Task: estimate the PBE result for the (100) surface of PtNiGeSi (space group Pmn21) (5.3 Å film).
Answer: mean distance to the nearest neighbour 2.342 Å, distance between the film's outermost nuclei 3.613 Å and shortest distance between two atoms 2.253 Å

Task: estimate the LDA result for As_Sb in La2Sb (space group I4/mmm, #139) (1 in 10).
Answer: density of states within about 0.4 eV of the Fermi level 1.124 states/eV per atom

Task: estimate the PBE result for Mg substituting for Na (site 1 of 3) in Na4Cl3Br (space group Immm) (under -0.75% of biaxial strain in the (100) plane, 25% Mg) (remark: doubtful).
Answer: net spin moment of the cell 0.150 μB and largest spin moment on one atom 0.033 μB

Q: What does PW91 give for v_P^{0} (site 4 of 4) in In2GaAl3P6 (space group Cm, #8) (36-atom cell)?
A: The theoretical widest gap near the Fermi level is 0.914 eV and the theoretical gap between filled and empty levels is 0.000 eV.

Q: What does PBE give for the (100) surface of Sr2ZrTiO6 (space group I4/m) (5.7 Å film)?
A: The theoretical band gap is 3.6 eV.

Q: What does PBEsol give for N substituting for C (site 1 of 5) in SnSi4C5 (space group P3m1) (1 in 20)?
A: The theoretical gap between filled and empty levels is 0.000 eV.

Task: estimate the PBE result for Al_Ga^{0} (site 2 of 3) in ordered Ga1.5Al0.5AsBi (space group P3m1, #156) (32-atom cell).
Answer: mean outward shift of the defect site's first shell of neighbours -0.013 Å and largest shift of a host atom 0.024 Å

Q: What does vdW-DF2 give for v_Si^{0} (site 3 of 3) in a sheet of Si3H (32-atom cell) (remark: doubtful)?
A: The work function is 5.0 eV.

Task: estimate the r2SCAN+rVV10 result for a (010) slab of ordered Sn0.5Si0.5O2 (space group P21212, #18) (9.8 Å film).
Answer: ionization energy 7.4 eV

Task: estimate the LDA result for the (11-20) surface of PbSiGe2 (space group R3m) (4.2 Å film).
Answer: electron affinity 4.5 eV

Task: estimate the PBE result for the (11-20) surface of LuF3 (space group P-3m1) (3.9 Å film).
Answer: mean distance to the nearest neighbour 2.130 Å, distance between the film's outermost nuclei 2.637 Å and shortest distance between two atoms 2.126 Å

Task: estimate the PBE+D3(BJ) result for a (010) slab of AuAg (space group Pmmn, #59) (10.1 Å film).
Answer: work function 4.6 eV

Q: What does PBEsol give for the (11-20) surface of Mg3HgSTe3 (space group P3m1) (8.9 Å film)?
A: The electron affinity is 3.8 eV.

Q: What does PBEsol give for Al substituting for Zn in a sheet of ZnGa2S4 (1 in 4) (remark: doubtful)?
A: The substitution energy is -0.6 eV.

Q: What does LDA give for a two-dimensional (2D) nanosheet of Al2Ga4Se3S3?
A: The ionization energy is 6.0 eV.

Task: estimate the LDA result for a (100) slab of FeB-type TiSi (9.6 Å film).
Answer: mean distance to the nearest neighbour 2.426 Å, distance between the film's outermost nuclei 8.016 Å and shortest distance between two atoms 2.355 Å

Task: estimate the PET-OMAD-S (machine-learned potential) result for Ge_i^{0} in ordered PdNiGe0.5Si1.5 (space group Pm, #6) (32-atom cell, from the pure elements).
Answer: defect formation energy 2.4 eV

Q: What does PET-OMat-S (machine-learned potential) give for Sn2PbCdZnSe5 (space group Cm, #8)?
A: The volume is 27 Å³/atom.

Q: What does BLYP give for a (100) slab of MnFe6 (space group C2/m, #12) (13.1 Å film)?
A: The theoretical band gap is 0.0 eV.

Task: estimate the PBEsol result for Ti2NbVSi8 (space group C222, #21).
Answer: density 4.707 g/cm³, mean distance to the nearest neighbour 2.504 Å, lattice constant a 8.160 Å, lattice constant b 8.492 Å, lattice constant c 4.727 Å and mean distance from V to its 10 nearest neighbours 2.620 Å

Q: What does PBE+D3 give for LiAgSnSbAs (space group Pmm2)?
A: The density of states within about 0.4 eV of the Fermi level is 0.223 states/eV per atom and the energy of mixing from LiAgSnSb2 and LiAgSnAs2 in the P-4m2 structure is 10.20 meV/atom.

Task: estimate the r2SCAN result for In2AlGa3Sb2As4 (space group C2, #5).
Answer: volume 27 Å³/atom

Q: What does PBEsol give for Sb substituting for Se (5-fold site) in K2Se3 (space group Cc) (1 in 18)?
A: The lattice constant a is 7.549 Å, the lattice constant b is 10.44 Å, the lattice constant c is 7.535 Å, the mean distance from the doped site to its 2 nearest neighbours is 2.587 Å and the change in volume per atom is 1.693 %.

Q: What does PET-MAD-S 1.6 (machine-learned potential) give for AlAs?
A: The volume is 23 Å³/atom.
Experimentally, AlAs (F-43m) has a volume of 22.67 Å³/atom (diffraction).

Task: estimate the SevenNet-l3i5 (machine-learned potential) result for a (110) slab of SnWO4 (space group I41md, #109) (4.8 Å film).
Answer: surface energy 0.6 J/m2

Task: estimate the LDA result for a (001) slab of karrooite (MgTi2O5) (space group Cmcm, #63) (15.2 Å film).
Answer: ionization energy 6.4 eV

Q: What does PET-OMAD-S (machine-learned potential) give for Hf3Si3N8 (space group R3)?
A: The elastic constant C44 is 83.88 GPa, the highest zone-centre vibration of the computed cell is 904.3 cm⁻¹, the Poisson's ratio (Hill average) is 0.298, the longitudinal speed of sound in a polycrystal is 5.781 km/s, the transverse speed of sound in a polycrystal is 3.101 km/s and the elastic Debye temperature is 456.1 K.

Q: What does PET-OMat-S (machine-learned potential) give for WTiV2O8 (space group Pm, #6)?
A: The shear modulus (Hill average) is 73.21 GPa and the Young's modulus (Hill average) is 195.0 GPa.

Task: estimate the LDA result for a two-dimensional (2D) nanosheet of ordered AlTe0.5Se0.5.
Answer: mean electron mass 0.41 m_e

Q: What does TPSS give for a (10-10) slab of ordered Ge0.75Si0.25 (space group P63mc, #186) (13.7 Å film, hydrogen-capped) (remark: doubtful: it includes the strain energy of another functional's geometry)?
A: The surface energy relative to the bulk and H2 molecules is 0.259 J/m².

Q: What does PW91 give for S substituting for N (next to 2 Hf and 4 Ti) in Hf3TiC2N2 (space group P4mm) (1 in 8) (remark: doubtful: it includes the strain energy of another functional's geometry)?
A: The substitution energy is 1.2 eV.

Q: What does LDA give for N_C (site 4 of 5) in GeC (space group P3m1, #156) (1 in 20) (remark: doubtful: it includes the strain energy of another functional's geometry)?
A: The substitution energy is -0.4 eV.